{"compound": "Hf2ZrRhAu2Al3", "space_group": "Amm2", "method": "r2SCAN meta-GGA", "average imaginary part of the interband relative permittivity (800–2500 nm)": 31}
{"compound": "YbCeSe3", "space_group": "No. 63", "method": "r²SCAN+rVV10", "remark": "One compound that might be among its lowest competing phases, Ce4Yb11Se22 (from the Materials Project, space group C2/m, with 37 atoms in its primitive cell), went uncalculated, so the energy above the hull may be too low", "E above hull [meV/atom]": 11}
{"compound": "PdCa2", "space_group": "No. 189", "method": "r2SCAN meta-GGA", "Ca 3d partial density of states at the Fermi level per eV per Ca atom": 0.40, "Pd 4d partial density of states at the Fermi level per eV per Pd atom": 0.084}
{"compound": "Pt2Ba6S", "space_group": "No. 148", "method": "r2SCAN meta-GGA", "barium electric field gradient (Vzz) [×10²¹ V/m²]": -10.1, "asymmetry parameter of the electric field gradient at Ba": 0.41, "Ba quadrupolar coupling constant CQ (absolute value) [MHz]": 57.6, "highest nuclear quadrupole resonance frequency of barium [MHz]": 29.6, "sulfur electric field gradient (Vzz) [×10²¹ V/m²]": -1.38, "asymmetry parameter of the electric field gradient at S": 0.00}